Calculated properties

## ordered Ba₀.₅Ca₀.₅HfO₃ [Imm2], V_{O}⁰ (site 2 of 3), 30-atom simulation cell, with respect to the elemental phases
HSE06 results
remark: doubtful
E_f: 6.70 eV

## RbLi2F3 [I4/mmm]
WC results
atomic volume: 12.4 Å³ per atom

## LuScZrO₅ [Cmc2₁], V_{Lu}⁰, 32-atom simulation cell, with respect to the elemental phases
r2SCAN results
E_f: 14.35 eV

## (110)-oriented Pt₂Pd₃Cu surface [P4/mmm], slab thickness = 7.8 Å
r2SCAN+SOC results
remark: doubtful: it includes the strain energy of another functional's geometry
surface energy γ: 1.84 J/m2

## Cs₂ZnSi [Cmcm]
PBEsol results
theoretical max. energy gap near EF: 0.490 eV
theoretical E_gap (HOMO-LUMO): 0.490 eV

## chalcopyrite-type CuPN₂, Re_{P}, site fraction 1/10
r2SCAN results
remark: doubtful: two programs disagree under PBEsol
energy of substitution: 2.47 eV

## NbRh7 [Fm-3m]
r2SCAN results
lattice parameter a: 7.670 Å

## Ti₅Nb₂C₆N [P1], V_{Ti}⁰ (site 5 of 5), supercell size: 28 atoms
HSE06 results
density of states N(E) averaged over approximately EF ± 0.4 eV: 0.165 states/eV per atom

## (001)-oriented Ag₂Zn₈Ga surface [C2/m], slab thickness = 12.7 Å
PBEsol results
WF: 4.37 eV

## B19 TiPd [Pmma]
r2SCAN+SOC results
density of states N(E) averaged over approximately EF ± 0.4 eV: 1.075 states/eV per atom

## CaRh₂In [R3̄m]
mBEEF results
density of states N(E) averaged over approximately EF ± 0.4 eV: 0.779 states/eV per atom

## ordered Cd₀.₂₅Zn₀.₇₅Se₀.₆₂₅S₀.₁₂₅Te₀.₂₅ [Cm]
HSE06 results
ρ: 5.281 g/cc
⟨dNN⟩: 2.495 Å
lattice parameter a: 14.42 Å
b-axis length: 8.318 Å
c lattice constant: 8.347 Å
lattice angle β of the conventional cell: 125.3 deg

## MnCoAl₁₂ [Amm2], Mn_{Al}⁰ (next to 9 Al and 2 Co), supercell size: 42 atoms
PBEsol results
density of states N(E) averaged over approximately EF ± 0.4 eV: 0.356 states/eV per atom
spin polarisation of the electronic states near the Fermi level: -8.84 %
net spin magnetisation per cell: 3.04 Bohr magnetons
largest on-site spin moment: 2.958 Bohr magnetons

## Co2BiO6 [P-31m], (11-20) surface, 4.9 Å film
LDA results
WF: 6.37 eV

## zinc blende BP, Bi_{P}, site fraction 1/27
HSE06 results
remark: doubtful: it includes the strain energy of another functional's geometry
energy of substitution: 4.25 eV

## Al6N4PSb [Cm]
r2SCAN results
lattice parameter a: 17.91 Å
b-axis length: 3.331 Å
c lattice constant: 6.002 Å

## Bi₂Sb₄S₂Te₇ [P3m1], V_{Sb}⁰ (site 3 of 4), 45-atom simulation cell, with respect to the elemental phases
MACE-MPA-0+D3(BJ) (machine-learned potential) results
E_f: 1.11 eV

## (101̄0)-oriented Sr₃AuIn₃Ge₂ surface [P6̄2m], slab thickness = 19.6 Å
PBEsol results
surface energy γ: 0.80 J/m2

## ordered Rb₀.₅K₁.₅AuSb [Pm], V_{Rb}⁰, 32-atom simulation cell, with respect to the elemental phases
PBEsol results
E_f: 1.47 eV

## (112̄0)-oriented CaZnGe surface [P6₃/mmc], slab thickness = 8.5 Å
r2SCAN+rVV10 results
theoretical minimum direct band gap: 0.290 eV

## SnSi2Ge3 [P-4m2], neutral Si vacancy (site 1 of 2), 24-atom cell, from the pure elements
SevenNet-l3i5 (machine-learned potential) results
E_f: 1.98 eV

## BaS2 [C2/c]
PBEsol results
lattice parameter a: 9.106 Å
b-axis length: 4.720 Å
c lattice constant: 8.980 Å
ρ: 3.914 g/cc
⟨dNN⟩: 2.455 Å
lattice angle β of the conventional cell: 117.6 deg
experiment: a = 9.299, b = 4.736, c = 8.993 Å (diffraction, on the paper's own axes), density 3.84 g/cm³ (YbS2 type, single crystal, X-ray density, X-ray diffraction)

## Pd₃InAs [P1], Ag_{In} (site 1 of 2), site fraction 1/6
HSEsol results
density of states N(E) averaged over approximately EF ± 0.4 eV: 0.312 states/eV per atom

## Sr2SeBr2 [R-3m], sheet, 3 layers
HSE12 results
theoretical bandgap: 4.75 eV